- beta-beryllium hydroxide: r2SCAN pressure derivative of the band gap 84.5 meV/GPa, calculated band gap volume deformation potential -4.73 eV, calculated derivative of the smallest direct gap with respect to ln V -4.73 eV, bulk modulus under hydrostatic loading 56.0 GPa
- tetragonal LiTlO<sub>2</sub> (space group I4<sub>1</sub>/amd, No. 141): r2SCAN pressure derivative of the band gap 9.7 meV/GPa, calculated band gap volume deformation potential -0.81 eV, calculated derivative of the smallest direct gap with respect to ln V -1.81 eV, bulk modulus under hydrostatic loading 83.3 GPa
- orthorhombic lanthanum rhodate: r2SCAN pressure derivative of the band gap 10.6 meV/GPa, calculated band gap volume deformation potential -2.01 eV, calculated derivative of the smallest direct gap with respect to ln V -2.01 eV, bulk modulus under hydrostatic loading 191 GPa
- monoclinic Tb<sub>3</sub>NTe<sub>3</sub> (space group P2<sub>1</sub>/c, No. 14): r2SCAN+rVV10 (remark: 4f levels left out) pressure derivative of the band gap -53.5 meV/GPa, calculated band gap volume deformation potential 2.91 eV, calculated derivative of the smallest direct gap with respect to ln V 2.91 eV, bulk modulus under hydrostatic loading 54.4 GPa
- orthorhombic ordered Rb<sub>2</sub>AuSb<sub>0.5</sub>P<sub>0.5</sub> (space group Amm2, No. 38): r2SCAN+rVV10 pressure derivative of the band gap -42.8 meV/GPa, calculated band gap volume deformation potential 0.86 eV, calculated derivative of the smallest direct gap with respect to ln V 0.86 eV, bulk modulus under hydrostatic loading 20.1 GPa
- scheelite-type rubidium perrhenate: r2SCAN pressure derivative of the band gap -36.3 meV/GPa, calculated band gap volume deformation potential 0.81 eV, calculated derivative of the smallest direct gap with respect to ln V 0.81 eV, bulk modulus under hydrostatic loading 22.4 GPa; vs lab value: bulk modulus 19.5 GPa (synchrotron powder XRD in a diamond-anvil cell)
- Ba4Bi3F17 (space group P1): r2SCAN pressure derivative of the band gap -14.1 meV/GPa, calculated band gap volume deformation potential 0.99 eV, calculated derivative of the smallest direct gap with respect to ln V 1.00 eV, bulk modulus under hydrostatic loading 70.4 GPa
- Sr2LaCu2GaO7 (space group Ima2): r2SCAN pressure derivative of the band gap 1.6 meV/GPa, calculated band gap volume deformation potential -0.20 eV, calculated derivative of the smallest direct gap with respect to ln V -0.87 eV, d ln M/d ln V 0.20, bulk modulus under hydrostatic loading 124 GPa
- rhombohedral SrSiF (space group R-3m, No. 166): r2SCAN pressure derivative of the band gap 0.8 meV/GPa, calculated band gap volume deformation potential -0.06 eV, calculated derivative of the smallest direct gap with respect to ln V -2.24 eV, bulk modulus under hydrostatic loading 65.1 GPa
- orthorhombic KMoO<sub>2</sub>(PO<sub>4</sub>) (space group Fddd, No. 70): r2SCAN pressure derivative of the band gap 48.7 meV/GPa, calculated band gap volume deformation potential -1.92 eV, calculated derivative of the smallest direct gap with respect to ln V -1.92 eV, bulk modulus under hydrostatic loading 39.5 GPa
- rhombohedral CsGdS<sub>2</sub> (space group R-3m, No. 166): r2SCAN+rVV10 pressure derivative of the band gap -43.5 meV/GPa, calculated band gap volume deformation potential 2.00 eV, calculated derivative of the smallest direct gap with respect to ln V 1.71 eV, d ln M/d ln V 0.01, bulk modulus under hydrostatic loading 46.0 GPa
- orthorhombic TbPS (space group Pnma, No. 62): r2SCAN (remark: 4f levels left out) pressure derivative of the band gap -22.8 meV/GPa, calculated band gap volume deformation potential 1.99 eV, bulk modulus under hydrostatic loading 87.5 GPa
- monoclinic KC<sub>3</sub>O<sub>4</sub>N<sub>5</sub> (space group P2<sub>1</sub>/c, No. 14): r2SCAN pressure derivative of the band gap -74.2 meV/GPa, calculated band gap volume deformation potential 0.84 eV, calculated derivative of the smallest direct gap with respect to ln V 0.57 eV, bulk modulus under hydrostatic loading 11.3 GPa
- monoclinic HgMoO<sub>4</sub> (mercury(II) molybdate) (space group C2/c, No. 15): r2SCAN pressure derivative of the band gap -65.8 meV/GPa, calculated band gap volume deformation potential 3.70 eV, calculated derivative of the smallest direct gap with respect to ln V 2.80 eV, bulk modulus under hydrostatic loading 56.3 GPa
- monoclinic C<sub>16</sub>H<sub>18</sub>O<sub>3</sub> (space group P2<sub>1</sub>, No. 4): r2SCAN+rVV10 pressure derivative of the band gap -54.9 meV/GPa, calculated band gap volume deformation potential 0.79 eV, calculated derivative of the smallest direct gap with respect to ln V 0.76 eV, bulk modulus under hydrostatic loading 14.4 GPa
- monoclinic Na<sub>3</sub>GaS<sub>3</sub> (space group P2<sub>1</sub>/c, No. 14): r2SCAN pressure derivative of the band gap 124 meV/GPa, calculated band gap volume deformation potential -3.48 eV, calculated derivative of the smallest direct gap with respect to ln V -3.11 eV, bulk modulus under hydrostatic loading 28.0 GPa
- monoclinic SrNiRuO<sub>6</sub> (space group C2, No. 5): r2SCAN+U pressure derivative of the band gap -2.2 meV/GPa, calculated band gap volume deformation potential 0.22 eV, calculated derivative of the smallest direct gap with respect to ln V 0.06 eV, d ln M/d ln V 0.07, bulk modulus under hydrostatic loading 100 GPa
- SrGe2B2O8 (space group Pnma): r2SCAN pressure derivative of the band gap 30.1 meV/GPa, calculated band gap volume deformation potential -2.75 eV, calculated derivative of the smallest direct gap with respect to ln V -2.75 eV, bulk modulus under hydrostatic loading 91.3 GPa
- tetragonal PbCo<sub>2</sub>V<sub>2</sub>O<sub>8</sub> (space group I4<sub>1</sub>cd, No. 110): r2SCAN+U pressure derivative of the band gap -21.4 meV/GPa, calculated band gap volume deformation potential 1.93 eV, calculated derivative of the smallest direct gap with respect to ln V 1.93 eV, d ln M/d ln V 0.07, bulk modulus under hydrostatic loading 90.1 GPa
- triclinic Na<sub>2</sub>H<sub>4</sub>Te<sub>2</sub>O<sub>7</sub> (space group P-1, No. 2): r2SCAN pressure derivative of the band gap 4.6 meV/GPa, calculated band gap volume deformation potential -0.09 eV, calculated derivative of the smallest direct gap with respect to ln V -0.10 eV, bulk modulus under hydrostatic loading 20.2 GPa
- cubic elpasolite Cs<sub>2</sub>KYF<sub>6</sub>: r2SCAN pressure derivative of the band gap 163 meV/GPa, calculated band gap volume deformation potential -5.62 eV, calculated derivative of the smallest direct gap with respect to ln V -5.62 eV, bulk modulus under hydrostatic loading 34.4 GPa
- tetragonal Rb<sub>4</sub>TlCl<sub>5</sub> (space group I4/m, No. 87): r2SCAN+rVV10 pressure derivative of the band gap -44.7 meV/GPa, calculated band gap volume deformation potential 0.88 eV, calculated derivative of the smallest direct gap with respect to ln V 0.85 eV, bulk modulus under hydrostatic loading 19.8 GPa
- baddeleyite-type tantalum oxynitride: r2SCAN pressure derivative of the band gap -2.4 meV/GPa, calculated band gap volume deformation potential 0.69 eV, calculated derivative of the smallest direct gap with respect to ln V 1.14 eV, bulk modulus under hydrostatic loading 291 GPa
- orthorhombic Ca<sub>3</sub>Al<sub>2</sub>Sb<sub>4</sub> (space group Pnnm, No. 58): r2SCAN+rVV10 pressure derivative of the band gap -70.0 meV/GPa, calculated band gap volume deformation potential 2.96 eV, calculated derivative of the smallest direct gap with respect to ln V 2.96 eV, bulk modulus under hydrostatic loading 42.3 GPa
- tetragonal BaY<sub>2</sub>PdO<sub>5</sub> (space group P4/mbm, No. 127): r2SCAN pressure derivative of the band gap 20.5 meV/GPa, calculated band gap volume deformation potential -3.00 eV, calculated derivative of the smallest direct gap with respect to ln V -3.20 eV, bulk modulus under hydrostatic loading 146 GPa
- monoclinic NiAu<sub>2</sub>GeO<sub>4</sub> (space group P2/m, No. 10): r2SCAN+U pressure derivative of the band gap 7.9 meV/GPa, calculated band gap volume deformation potential -1.32 eV, calculated derivative of the smallest direct gap with respect to ln V -2.43 eV, d ln M/d ln V 0.01, bulk modulus under hydrostatic loading 168 GPa
- In3ZrF7 (space group P1): r2SCAN+rVV10 pressure derivative of the band gap -191 meV/GPa, calculated band gap volume deformation potential 4.00 eV, calculated derivative of the smallest direct gap with respect to ln V 3.91 eV, bulk modulus under hydrostatic loading 21.0 GPa
- cubic LiSr<sub>2</sub>(CN<sub>2</sub>)I<sub>3</sub> (space group Fd-3m, No. 227): r2SCAN pressure derivative of the band gap 8.7 meV/GPa, calculated band gap volume deformation potential -0.32 eV, calculated derivative of the smallest direct gap with respect to ln V -0.47 eV, bulk modulus under hydrostatic loading 36.8 GPa
- monoclinic KVP<sub>2</sub>S<sub>7</sub> (space group C2, No. 5): r2SCAN pressure derivative of the band gap -30.1 meV/GPa, calculated band gap volume deformation potential 0.52 eV, calculated derivative of the smallest direct gap with respect to ln V 0.55 eV, d ln M/d ln V 0.13, bulk modulus under hydrostatic loading 17.3 GPa
- tetragonal BaCu<sub>2</sub>V<sub>2</sub>O<sub>8</sub> (space group I-42d, No. 122): r2SCAN pressure derivative of the band gap -40.0 meV/GPa, calculated band gap volume deformation potential 2.61 eV, calculated derivative of the smallest direct gap with respect to ln V 2.80 eV, d ln M/d ln V 0.14, bulk modulus under hydrostatic loading 65.2 GPa
- MgV2Se4 (space group C2/m): r2SCAN pressure derivative of the band gap 3.0 meV/GPa, calculated band gap volume deformation potential -0.19 eV, calculated derivative of the smallest direct gap with respect to ln V -0.39 eV, d ln M/d ln V 0.30, bulk modulus under hydrostatic loading 63.7 GPa
- hexagonal Sm<sub>3</sub>NiGaS<sub>7</sub> (space group P6<sub>3</sub>, No. 173): r2SCAN (remark: 4f levels left out; 4f moments left out) pressure derivative of the band gap -24.8 meV/GPa, calculated band gap volume deformation potential 1.62 eV, calculated derivative of the smallest direct gap with respect to ln V 1.03 eV, d ln M/d ln V 0.10, bulk modulus under hydrostatic loading 65.4 GPa